[r2SCAN+D3(BJ)] C20H8Cl4N2 (P2_1/c, monoclinic), at 3 gigapascals: lattice constant a = 3.585 Å, cell parameter along the b axis = 11.73 Å, unit cell dimension c = 16.45 Å, mass per unit volume = 2.025 g/cm^3, average nearest-neighbor distance = 1.270 Å, shortest Cl–neighbor distance in the first coordination shell = 1.709 Å
[r²SCAN] Al2GaP3 (P3m1, trigonal): lattice constant a = 3.865 Å, unit cell dimension c = 9.464 Å, mass per unit volume = 2.938 g/cm^3, average nearest-neighbor distance = 2.365 Å, shortest P–neighbor distance in the first coordination shell = 2.365 Å, maximum first-shell bond length around phosphorus = 2.371 Å
[r²SCAN] Al2Ga6P5Sb3 (R3m, rhombohedral): lattice constant a = 4.042 Å, unit cell dimension c = 79.58 Å, mass per unit volume = 4.391 g/cm^3, average nearest-neighbor distance = 2.414 Å, shortest P–neighbor distance in the first coordination shell = 2.349 Å, maximum first-shell bond length around phosphorus = 2.444 Å
[r²SCAN] Cu4Ti3 (I4/mmm, tetragonal), +1.2% biaxial strain parallel to (001): lattice constant a = 3.154 Å, unit cell dimension c = 19.61 Å, mass per unit volume = 6.775 g/cm^3, average nearest-neighbor distance = 2.593 Å, shortest Ti–neighbor distance in the first coordination shell = 2.622 Å, maximum first-shell bond length around titanium = 3.154 Å [experiment: unstrained Cu4Ti3 (Cu4Ti3 type, I4/mmm): a = 3.126 Å]
[r2SCAN+D3(BJ)] B3In3N4P2 (Amm2, orthorhombic): lattice constant a = 5.276 Å, cell parameter along the b axis = 2.856 Å, unit cell dimension c = 24.48 Å, mass per unit volume = 4.455 g/cm^3, average nearest-neighbor distance = 1.722 Å, shortest N–neighbor distance in the first coordination shell = 1.376 Å
[GGA-PBEsol] Eu2BiSb2 (Immm): lattice constant a = 4.404 Å, cell parameter along the b axis = 7.678 Å, unit cell dimension c = 8.780 Å, mass per unit volume = 8.462 g/cm^3, average nearest-neighbor distance = 3.183 Å, shortest Eu–neighbor distance in the first coordination shell = 3.293 Å
[r²SCAN] 4H-germanium (P6_3/mmc, hexagonal): lattice constant a = 4.006 Å, unit cell dimension c = 13.15 Å, mass per unit volume = 5.280 g/cm^3, average nearest-neighbor distance = 2.453 Å [experiment: a = 3.99, c = 13.107 Å (4-layer polytype, powder X-ray diffraction refinement); Ge (cubic, Fd-3m): density = 5.323 g/cm³ (298 K)]
[HSE] AgInTe2 (I-42d), at 2 GPa: lattice constant a = 6.431 Å, unit cell dimension c = 12.64 Å, mass per unit volume = 6.071 g/cm^3, average nearest-neighbor distance = 2.764 Å, shortest Ag–neighbor distance in the first coordination shell = 2.759 Å, maximum first-shell bond length around silver = 2.759 Å [experiment: AgInTe2 (chalcopyrite, I-42d) at ambient pressure: a = 6.42, c = 12.59 Å (298 K), density = 6.12 g/cm³ (X-ray)]